First-principles data

orthorhombic PbSrO₃ by optB88-vdW => lattice parameter a 6.091 angstrom, b lattice parameter 8.423 angstrom, lattice constant c 5.921 angstrom [expt.: a = 5.955 Å (298 K, powder XRD, on the paper's own axes)]
Al₂MgO₄ spinel by DFT (PBE) => average volume per atom 10 A^3/atom [expt.: volume = 9.87 Å³/atom (diffraction)]
monoclinic CaB₃O₃(OH)₅·4H₂O (P2₁/c) by rev-vdW-DF2 (remark: it relaxed far from the starting structure) => average volume per atom 8 A^3/atom
barite (BaSO₄) by DFT (PBEsol) => lattice parameter a 8.848 angstrom, b lattice parameter 5.420 angstrom, lattice constant c 7.134 angstrom [expt.: a = 8.884, b = 5.456, c = 7.157 Å (diffraction, on the paper's own axes)]
orthorhombic Na₂W₂O₇ (sodium tungsten oxide) (Cmce) by hybrid DFT (HSE06) => average volume per atom 15 A^3/atom [expt.: volume = 14.36 Å³/atom (diffraction)]
kagome-staircase V₂Ni₃O₈ by BLYP => polycrystalline shear modulus G 59.9 GPa, isotropic modulus of elasticity E 154 GPa, isotropic Poisson ratio ν 0.287, stiffness matrix element C11 188 GPa, stiffness matrix element C12 73.6 GPa, stiffness matrix element C13 83.0 GPa
cubic PbF₂ (lead fluoride) (Fm3̄m) by AM05 => average volume per atom 17 A^3/atom [expt.: volume = 17.46 Å³/atom (diffraction)]
TbMnO3 (Pnma) by SCAN => lattice parameter a 5.819 angstrom, b lattice parameter 7.368 angstrom, lattice constant c 5.249 angstrom [expt.: a = 5.856, b = 7.401, c = 5.302 Å (diffraction, on the paper's own axes)]
orthorhombic Ba₂YCu₄O₈ (barium yttrium copper oxide) (Cmmm) by vdW-DF-cx => m_spin(Cu) 0.00 μB
cubic intermetallic Ce₃Pd₃Bi₄ (I4̄3d) by revTPSS => average volume per atom 24 A^3/atom
monoclinic ZnNa₂Ge₂S₆ (Cc) by rVV10 => average volume per atom 23 A^3/atom [expt.: volume = 22.68 Å³/atom (293 K, diffraction)]
cubic Na₂S by DFT (PBEsol) => calculated minimum direct energy gap 2.41 eV
rock-salt NaCl (Fm3̄m) by vdW-DF-cx => stiffness matrix element C33 54.7 GPa, stiffness matrix element C44 12.0 GPa, stiffness matrix element C66 12.0 GPa [expt.: C44 = 12.8 GPa (halite, single crystal, 298 K), C66 = 12.8 GPa (single crystal)]
chalcopyrite GaCuS₂ (I4̄2d) by DFT (PBE) (remark: the highest of several in any direction) => longitudinal optical phonon frequency at the Γ point 365 cm⁻¹
roquesite (InCuS₂) by PBE0 => formation energy -0.7 eV atom⁻¹ [expt.: formation enthalpy = -222 kJ/mol (give or take 0.034, from 902 to 1,110 K, by Knudsen-cell mass spectrometry)]
cubic TlCl (thallium chloride) (Pm3̄m) by DFT (r2SCAN) (remark: without LO-TO splitting) => maximum zone-center phonon frequency (no LO-TO splitting) 46 cm⁻¹ [expt.: zone-centre TO phonon = 63 cm⁻¹ (infrared reflectivity oscillator fit)]
rock-salt RbF by hybrid DFT (HSE06) => calculated band gap 7.5 eV [expt.: band gap = 10.4 eV]
Na2O (Fm-3m) by SCAN => formation energy -1.4 eV atom⁻¹ [expt.: formation enthalpy = -99.4 kcal/mol (anti-fluorite, 298 K)]
cubic Tl₃TaS₄ (thallium tantalum sulfide) (I4̄3m) by revPBE => formation energy -0.7 eV atom⁻¹
trigonal Mg₄Nb₂O₉ (magnesium niobium oxide) (P3̄c1) by revPBE+D3 => high-frequency dielectric constant ε∞ 4.03
CdCl2-type NiCl₂ by optB88-vdW (remark: in its own antiferromagnetic order) => total magnetic moment per atom 0.0 μB per atom
triclinic Cs₂In₂Te₆O₁₆ (P1̄), using the r²SCAN-relaxed structure by evGW0 => calculated minimum direct energy gap 5.51 eV
monoclinic CuCdSe₂O₆ (P2₁/c) by DFT (PBEsol) => average volume per atom 14 A^3/atom [expt.: volume = 14.13 Å³/atom (293 K, diffraction)]
hexagonal Ga₃Pr₃Ge₂O₁₀S₃ (P6̄2c) by DFT (r2SCAN) => lattice parameter a 10.102 angstrom, lattice constant c 7.416 angstrom
cubic intermetallic GdIr₂ (Fd3̄m) by BLYP => m_spin(Gd) 6.95 μB
cubic NaBrO₃ (P2₁3) by hybrid DFT (HSE06) => formation energy -0.5 eV atom⁻¹ [expt.: formation enthalpy = -334.1 kJ/mol, or -0.6925 eV/atom (298.15 K, National Bureau of Standards evaluation of thermochemical measurements)]
skutterudite Fe₄CeP₁₂ by vdW-DF2 => formation energy -0.4 eV atom⁻¹
cubanite (Fe₂CuS₃) (Pnma) by PBE+D3 (remark: D3 may have made this false) => average volume per atom 17 A^3/atom [expt.: volume = 18.68 Å³/atom (diffraction)]
trigonal Bi₄GeTe₇ (P3̄m1) by HSE06+D3 => lattice parameter a 4.284 angstrom, lattice constant c 23.520 angstrom [expt.: a = 4.348, c = 23.92 Å]
spinel Cr₂ZnO₄ by PBE+U => highest Γ phonon frequency (with NAC) 665 cm⁻¹
η-carbide-type Ni₂Ti₄O by AM05 => K0 189 GPa
Bi3(TeO6)(BO3) (P63) by DFT-LDA => formation energy -1.7 eV atom⁻¹